* Cu2GdSi2 in No. 139: DFT (r2SCAN) average volume per atom 15.8 Å³ per atom; vs expt.: volume = 15.37 Å³/atom (diffraction)
* BiF7Hg2 in No. 8: DFT (r2SCAN) total magnetic moment per atom 0.00 Bohr magnetons per atom